Computed values

crystal, space group, functional, volume per atom [Å³/atom], measured
GaAsO4 (gallium arsenate), C222_1, DFT (r2SCAN), 14.8, "GaAsO4 (P3121): volume = 13.61 Å³/atom (173 K, diffraction)"
Cu2Ni4(TeO6)(TeO3)2, P-1, r²SCAN+U, 12.6, -
Ti2AlC, R-3m, DFT (r2SCAN), 14.4, -
Tl4Al6SiO13, I-4c2, DFT (r2SCAN), 16.0, -
RbYPt4, R-3m, DFT (PBEsol), 19.3, -
K2Pt2In, P-3m1, r²SCAN+rVV10, 36.5, -
2H-AuAlO2, P6_3/mmc, r²SCAN+rVV10, 11.0, -
Cs5Nb14O20, I4/mmm, DFT (PBEsol), 15.3, -